{"compound": "Ag2 Cl1 Cs2 Te2", "space_group": "I4/mmm", "method": "r2SCAN meta-GGA", "net magnetic moment [μB/atom]": 0.00}
{"compound": "C3H6S3", "space_group": "Pmn21", "method": "r²SCAN+D4", "theoretical band gap [eV]": 4.01}
{"compound": "H2 Ni3 Zn3 Zr3", "space_group": "P-62m", "method": "r2SCAN meta-GGA", "shear modulus [GPa]": 56, "Young's modulus [GPa]": 150}
{"compound": "Fr1 La1 S2", "space_group": "R-3m", "method": "r²SCAN+rVV10", "formation energy [eV/atom]": -2.15}
{"compound": "As2 Pt1 Rb2", "space_group": "Cmcm", "method": "HSE06 hybrid DFT", "theoretical band gap [eV]": 1.19}
{"compound": "Al2 B2 Ba1 O7", "space_group": "R32", "experiment": "optical gap 6.19 eV", "method": "r2SCAN meta-GGA", "theoretical least direct gap [eV]": 5.32}
{"compound": "ReBr2Cl2", "space_group": "Fdd2", "method": "r²SCAN+rVV10", "largest altermagnetic splitting [eV]": 0.32, "mean altermagnetic splitting [eV]": 0.055, "lead of the best altermagnetic order over the best other [meV per magnetic atom]": 3.9}
{"compound": "Bi1 Cu1 O8 W2", "space_group": "P-1", "experiment": "smallest direct gap 1.97 eV (triclinic, powder, steady-state photoluminescence)", "method": "HSE06 hybrid DFT", "theoretical least direct gap [eV]": 2.45}
{"compound": "H1 K1 O1", "space_group": "Cmc21", "experiment": "H1 K1 O1 (P21/c): volume 14.04 Å³/atom (diffraction)", "method": "r2SCAN meta-GGA", "volume [Å³/atom]": 13.6}
{"compound": "Cu1 S1 Tl1", "space_group": "P4/nmm", "method": "r2SCAN meta-GGA", "density [g/cm³]": 7.79, "energy above competing phases [meV/atom]": 22, "cohesive energy [eV/atom]": 3.31}
{"compound": "KSr3GeCl3", "space_group": "I4132", "method": "HSEsol", "net magnetic moment [μB/atom]": 0.00}
{"compound": "F1 O4 Th1 V1", "space_group": "Cmce", "method": "r2SCAN meta-GGA", "volume [Å³/atom]": 16.3}
{"compound": "Br1 Cu1 Hg1 S1", "space_group": "Pmma", "method": "HSE06 hybrid DFT", "theoretical band gap [eV]": 1.87}
{"compound": "Ba1 Cl3 O3 Re1", "space_group": "P21", "method": "r2SCAN meta-GGA", "formation energy [eV/atom]": -1.99}
{"compound": "B1 Cs1 Na2 O3", "space_group": "Pmmn", "experiment": "volume 14.52 Å³/atom (diffraction)", "method": "r²SCAN+rVV10", "volume [Å³/atom]": 14.1}
{"compound": "Co1 F1 O3 P1", "space_group": "P63mc", "method": "r²SCAN+rVV10", "formation energy [eV/atom]": -2.15}
{"compound": "F7 Fe1 Na1 Ni1", "space_group": "C2/c", "method": "r²SCAN+U", "net magnetic moment [μB/atom]": 0.00}
{"compound": "BaGe2", "space_group": "Cmcm", "experiment": "BaGe2 (I41/amd): volume 27.93 Å³/atom (diffraction)", "method": "r2SCAN meta-GGA", "volume [Å³/atom]": 29.0}
{"compound": "PtTh2Cl2", "space_group": "R-3m", "method": "r²SCAN+rVV10", "density [g/cm³]": 8.48, "energy above competing phases [meV/atom]": 34, "cohesive energy [eV/atom]": 6.06, "states at Fermi level [per eV per atom]": 0.43}
{"compound": "Li2SiO3", "space_group": "C2/c", "experiment": "Li2SiO3 (Cmc21): formation enthalpy -1648.1 kJ/mol (298 K)", "method": "r2SCAN meta-GGA", "formation energy [eV/atom]": -2.57}
{"compound": "Mn4 N1 Na4 P3", "space_group": "Cmcm", "method": "r2SCAN meta-GGA", "volume [Å³/atom]": 17.8}
{"compound": "GdMg3", "space_group": "Fm-3m", "method": "r2SCAN meta-GGA", "largest atomic moment [μB]": 7.43, "magnetisation [T]": 0.00, "size of the spin polarisation at Fermi level [%]": 0.0, "lead of parallel spins over the best other order [meV per magnetic atom]": -91}
{"compound": "double perovskite Sr2MgOsO6", "method": "HSE06 hybrid DFT", "theoretical least direct gap [eV]": 0.15}
{"compound": "Au1 F4 Rb2", "space_group": "P21/c", "method": "GGA-PBE", "volume [Å³/atom]": 22.9}
{"compound": "hexagonal ZnSe", "experiment": "volume 22.39 Å³/atom (diffraction)", "method": "r2SCAN meta-GGA", "volume [Å³/atom]": 22.8}
{"compound": "Ca2MnFeSn2", "space_group": "P-4m2", "method": "r2SCAN meta-GGA", "remark": "the magnetic order is undecided", "net magnetic moment [μB/atom]": 0.00}
{"compound": "Ba1 C2 Mg1 O6", "space_group": "R-3c", "system": "NSP calculation", "method": "r2SCAN meta-GGA", "theoretical least direct gap [eV]": 4.98}
{"compound": "C6H16P2O4", "space_group": "P-1", "method": "r²SCAN+rVV10", "net magnetic moment [μB/atom]": 0.00}
{"compound": "Be2 Lu1 Ni2", "space_group": "I4/mmm", "system": "NSP calculation", "method": "r2SCAN meta-GGA", "shear modulus [GPa]": 64, "Young's modulus [GPa]": 164}
{"compound": "Br2 I1 In1", "space_group": "C2/m", "method": "optB86b-vdW", "volume [Å³/atom]": 39.8}
{"compound": "Al3 Cr5 O12", "space_group": "R3", "method": "r²SCAN+U", "formation energy [eV/atom]": -2.75}
{"compound": "Tl4HgTe3", "space_group": "I4/mcm", "method": "r²SCAN+rVV10", "density [g/cm³]": 9.54, "energy above competing phases [meV/atom]": 29, "cohesive energy [eV/atom]": 2.48, "states at Fermi level [per eV per atom]": 0.25}